{"formula": "tetragonal InCu₂Au", "sg": "I-4m2", "xc": "hybrid DFT (HSE06)", "average volume per atom [Å³ per atom]": 15.7}
{"formula": "cubic CuBC₄N₄", "sg": "P-43m", "xc": "DFT (r2SCAN)", "unit-cell parameter a [Å]": 5.385, "ρ [g/cm^3]": 1.897, "average distance from each atom to its closest neighbor [Å]": 1.273, "measured": "a = 5.431 Å (X-ray diffraction), density = 1.94 g/cm³ (experimental density, not X-ray)"}
{"formula": "rhombohedral Ag₃Rb₂FrP₂", "sg": "R-3m", "xc": "DFT (r2SCAN)", "calculated lowest direct bandgap [eV]": 1.644}
{"formula": "trigonal BiSnIn₂Au", "sg": "P3m1", "xc": "MACE-MPA-0 (machine-learned potential)", "remark": "without LO-TO splitting", "highest-frequency Γ mode without LO–TO splitting [cm-1]": 118}
{"formula": "tetragonal AlIn₄CuTe₈", "sg": "P-42m", "xc": "optB88-vdW", "average volume per atom [Å³ per atom]": 35.2}
{"formula": "tetragonal GaInCdTe₄", "sg": "I-4", "xc": "DFT-PBEsol", "elastic constant C13 [GPa]": 21.64, "elastic constant C33 [GPa]": 42.30, "elastic constant C44 [GPa]": 21.51, "ν_VRH": 0.262, "longitudinal sound speed in the polycrystalline material [km s⁻¹]": 2.945, "v_t (polycrystal) [km s⁻¹]": 1.674}
{"formula": "rhombohedral Sn₂RbCsBr₆", "sg": "R32", "xc": "WC", "harmonic average of the effective mass of holes over crystal directions [m_e]": 0.101}
{"formula": "cubic Cu₃Cr", "sg": "Pm-3m", "xc": "PET-OMat-S (machine-learned potential)", "average volume per atom [Å³ per atom]": 12.7}
{"formula": "tetragonal W₂SrBaO₈", "sg": "I-4", "xc": "DFT (r2SCAN)", "average volume per atom [Å³ per atom]": 15.8}
{"formula": "vacancy-ordered double perovskite SnCs₂Br₆", "xc": "DFT-PBEsol", "remark": "without LO-TO splitting", "highest-frequency Γ mode without LO–TO splitting [cm-1]": 206, "measured": "highest zone-centre phonon = 222 cm⁻¹ (298 K, nu3 (t1u) mode)"}
{"formula": "orthorhombic Mg₂BaO₃", "sg": "Immm", "case": "pressure: 8 GPa", "xc": "DFT (r2SCAN)", "average volume per atom [Å³ per atom]": 12.4}
{"formula": "orthorhombic VTiO₄", "sg": "Pnc2", "xc": "MACE-MPA-0 (machine-learned potential)", "average volume per atom [Å³ per atom]": 10.5}
{"formula": "PdInSb", "sg": "Fmmm", "case": "on the lattice of AgInSb", "xc": "DFT (r2SCAN)", "remark": "doubtful: it relaxed to a cell whose proportions differ from the given one's by over 8%", "DOS within ~0.2 eV of E_F [states/eV per atom]": 0.432, "Drude plasma energy ħω_p averaged over directions [eV]": 4.776, "directionally averaged resistivity–mean free path product [10⁻¹⁶ Ω m²]": 16.35}
{"formula": "Mn2PtGe", "sg": "P4/mmm", "xc": "DFT-PBEsol", "minimum optical phonon frequency ω_min at the Γ point (imaginary modes negative) [cm-1]": 132.4}
{"formula": "cubic BaSr₃S₄", "sg": "Pm-3m", "xc": "DFT-PBEsol", "E_form [eV per atom]": -2.17}
{"formula": "monoclinic Zn₃Mg₃GeO₈", "sg": "C2/m", "xc": "r2SCAN+D3(BJ)", "average volume per atom [Å³ per atom]": 9.9}
{"formula": "orthorhombic MgPb₃S₄", "sg": "Amm2", "xc": "hybrid DFT (HSE06)", "calculated bandgap energy [eV]": 1.28}
{"formula": "monoclinic TaLuSe₄", "sg": "P2/c", "xc": "hybrid DFT (HSE06)", "average volume per atom [Å³ per atom]": 24.5}
{"formula": "tetragonal Ga₂ZnPt₃", "sg": "P4/mmm", "xc": "SCAN", "DOS within ~0.2 eV of E_F [states/eV per atom]": 0.267}
{"formula": "rhombohedral CoLuH₆", "sg": "R-3m", "case": "with the lattice vectors of LaCoH₆", "xc": "DFT-PBEsol", "remark": "without LO-TO splitting", "highest-frequency Γ mode without LO–TO splitting [cm-1]": 1916}
{"formula": "cubic RhNbGe", "sg": "F-43m", "xc": "MACE-MPA-0 (machine-learned potential)", "E_form [eV per atom]": -0.46}
{"formula": "cubic ZnLa₂Ge", "sg": "Fm-3m", "xc": "SevenNet-l3i5 (machine-learned potential)", "E_form [eV per atom]": -0.57}
{"formula": "cubic Co₆NbTa", "sg": "Fm-3m", "case": "+1% biaxial strain parallel to (110)", "xc": "r2SCAN+rVV10", "average volume per atom [Å³ per atom]": 11.7}
{"formula": "cubic ZrCa₆Se₈", "sg": "Fm-3m", "xc": "DFT (r2SCAN)", "minimum optical phonon frequency ω_min at the Γ point (imaginary modes negative) [cm-1]": 78.55, "average κ_L at room temperature [W/m-K]": 4.261, "direction-averaged lattice contribution to the thermal conductivity at room temperature with every element isotopically pure [W/m-K]": 4.395}
{"formula": "rhombohedral GaKC₂O₆", "sg": "R-3", "xc": "vdW-DF2", "average volume per atom [Å³ per atom]": 12.5}
{"formula": "orthorhombic AlB₄N₅", "sg": "Imm2", "case": "+1% biaxial strain parallel to (001)", "xc": "PET-OMat-S+D3(BJ) (machine-learned potential)", "strain energy per atom [meV per atom]": 2.557, "mean in-plane normal stress in the tension-positive convention [GPa]": 6.181}
{"formula": "MgCdZnTe2Se", "sg": "C2", "xc": "HISS", "calculated bandgap energy [eV]": 2.47}
{"formula": "hexagonal Ga₄ScLa", "sg": "P6/mmm", "xc": "SevenNet-0 (machine-learned potential)", "elastic constant C44 [GPa]": 20.54, "ν_VRH": 0.388, "longitudinal sound speed in the polycrystalline material [km s⁻¹]": 3.829, "v_t (polycrystal) [km s⁻¹]": 1.640, "θ_D from elastic constants [K]": 201.1}
{"formula": "monoclinic ZnCuY", "sg": "C2/m", "xc": "DFT-PBEsol", "room-temperature resistivity [μΩ·cm]": 33.5}
{"formula": "rhombohedral PbBaI", "sg": "R-3m", "case": "+3% strain along the [11-20] axis, no transverse cell relaxation", "xc": "MACE-MPA-0+D3(BJ) (machine-learned potential)", "strain energy per atom [meV per atom]": 3.431, "stress along the uniaxial loading direction (positive for tension) [GPa]": 0.839}
{"formula": "NiAs-type ScTe", "xc": "DFT (r2SCAN)", "average volume per atom [Å³ per atom]": 25.6}
{"formula": "monoclinic GaAlIn₂Se₄", "sg": "C2", "xc": "DFT (r2SCAN)", "average volume per atom [Å³ per atom]": 27.3}